Computed values

## Ba2YGaS5 (#36), biaxially strained by -0.5% in the (010) plane
DFT (PBEsol) results
length of lattice vector a: 3.983 Å
unit cell dimension b: 18.01 Å
c-axis lattice parameter: 12.70 Å
density ρ: 4.327 g/cc
mean distance to the closest neighbouring atom: 2.579 Å
minimum first-shell distance around S: 2.223 Å

## InScGaAlS6 (#146)
DFT (PBE) results
cell volume per atom: 20 A^3/atom

## Ba3SSe2 (#187)
PBE+D3 results
cell volume per atom: 35 A^3/atom

## Mn2TiMoO7 (#8)
MACE-MPA-0 (machine-learned potential) results
remark: without LO-TO splitting
highest-frequency Γ mode without LO–TO splitting: 870 1/cm

## Co2P (dicobalt phosphide) (#225), biaxially strained by +2.25% in the (001) plane
DFT (PBE) results
near-Fermi-level density of states (DOS, window half-width ≈ 0.2 eV): 0.547 states/eV per atom
average electron speed at the Fermi level: 4.692 10⁵ m/s

## Zr2TiSnS8 (C2/m), +0.8% biaxial strain in the (100) plane
DFT (PBE) results
theoretical energy gap: 0.0 eV

## Fe2Ni2O (#65)
DFT (PBEsol) results
cell volume per atom: 11 A^3/atom

## AgInMo2O8 (silver indium molybdate) (#82), at 20 gigapascals
HSE06@PBE results
theoretical minimum vertical band gap: 2.063 eV

## ordered Sn1.5Ge0.5SiN4 (#5), -0.8% [010] uniaxial strain
DFT (PBE) results
cell volume per atom: 13 A^3/atom

## RuO2 (P42/mnm), +2% biaxial strain in the (001) plane
DFT (PBEsol) results
cell volume per atom: 11 A^3/atom
lab value: unstrained RuO2 (P42/mnm): volume = 10.45 Å³/atom (diffraction)

## perovskite potassium tantalate, [110] axis strained by +3%, remaining dimensions unchanged
DFT (PBEsol) results
frequency of the lowest Γ-point optical mode (negative values denote imaginary frequencies): -141.5 1/cm
average high-frequency dielectric constant: 5.630
long-wavelength index of refraction (isotropic average): 2.373
lab value: unstrained KTaO3 (Pm-3m): electronic permittivity = 4.3 (single crystal, infrared reflectivity); unstrained KTaO3 (cubic, Pm-3m): refractive index = 2.24 (single crystal, at 623 nm)

## Fe3Pt3Pd2Ni4 (#25)
EAM (force field) results
remark: without LO-TO splitting
highest-frequency Γ mode without LO–TO splitting: 277 1/cm